Computed values

crystal  symmetry  theory  remark  cell volume per atom [Å³/atom]  expt.
TlAsSe2  No. 14  HSE06+D3  -  25.9  volume = 27.29 Å³/atom (293 K, diffraction)
YNiSb  F-43m  vdW-DF-cx  -  20.7  volume = 20.96 Å³/atom (diffraction)
cotunnite-type PbBr2  Pnma  RPBE  -  48.1  volume = 30.34 Å³/atom (diffraction)
CsAg5Te3  No. 136  MS2  -  26.6  volume = 27.51 Å³/atom (diffraction)
potassium triniobate  No. 63  DFT (LDA)  -  14.4  volume = 14.91 Å³/atom (diffraction)
Cs2Sb  No. 62  LAK  -  51.4  volume = 46.27 Å³/atom (diffraction)
gillespite (BaFeSi4O10)  -  r2SCAN+rVV10  -  14.2  volume = 14.19 Å³/atom (diffraction)
Ru2Ge3  No. 116  vdW-DF3-opt2  -  15.4  volume = 14.76 Å³/atom (diffraction)
Bi6Cu3S10I  Pnma  hybrid DFT (HSE06)  -  24.2  volume = 23.98 Å³/atom (296 K, diffraction)
osmium dioxide  No. 136  r2SCAN+D3  -  10.6  volume = 10.75 Å³/atom (diffraction)
heazlewoodite (nickel subsulfide)  -  vdW-DF3-opt2  -  13.2  volume = 13.50 Å³/atom (diffraction)
CuAu-type NbIr  -  vdW-DF-cx  -  15.6  volume = 15.67 Å³/atom (diffraction)
zero-dimensional perovskite Cs4PbBr6  R-3c  AM05  -  44.4  volume = 42.74 Å³/atom (293 K, diffraction)
β-silver telluride  -  revPBE+D3  -  21.5  volume = 22.61 Å³/atom (diffraction)
neodymium aluminate perovskite  No. 167  HSEsol  -  10.3  volume = 10.69 Å³/atom (diffraction)
ThRh3  Pm-3m  r2SCAN-L  -  17.7  volume = 17.82 Å³/atom (diffraction)
farringtonite Mg3(PO4)2  P21/c  DFT (r2SCAN)  -  12.1  volume = 10.99 Å³/atom (diffraction)
Tm2CdS4  Fd-3m  BEEF-vdW  -  25.2  -
D022 TaPd3  I4/mmm  HSE06+D3  -  14.5  volume = 15.01 Å³/atom (diffraction)
NaBaP3O9  No. 19  vdW-DF3-opt2  -  13.9  volume = 14.02 Å³/atom (diffraction)
rocksalt strontium oxide  No. 225  PBE+D3  -  17.1  volume = 17.01 Å³/atom (diffraction)
MnSiO3  P21/c  PBE+D3  D3 may have made this false  11.6  volume = 11.39 Å³/atom (diffraction)
rocksalt lead telluride  No. 225  LAK  -  37.8  volume = 33.36 Å³/atom (120 K, diffraction)
gallium arsenide  -  PBE0  -  22.9  volume = 22.59 Å³/atom (diffraction)
zirconium triselenide  No. 11  optB86b-vdW  -  23.8  volume = 23.74 Å³/atom (diffraction)
antifluorite sodium sulfide  No. 225  rVV10  -  23.1  volume = 23.39 Å³/atom (diffraction)
Na6Si3OS8  No. 14  r2SCAN+D4  -  21.5  -
EuGe2-type strontium digermanide  -  HSEsol  -  24.6  volume = 25.11 Å³/atom (diffraction)
cadmium chloride  No. 166  DFT (LDA)  -  23.2  volume = 24.94 Å³/atom (diffraction)
natisite-type Li2TiGeO5  -  BLYP  -  11.4  -
spinel silicon nitride  -  optB88-vdW  -  8.4  Si3N4 (P63/m): volume = 10.39 Å³/atom (200 K, diffraction)
SbSeI  Pnma  r2SCAN+D3  -  32.2  volume = 31.15 Å³/atom (diffraction)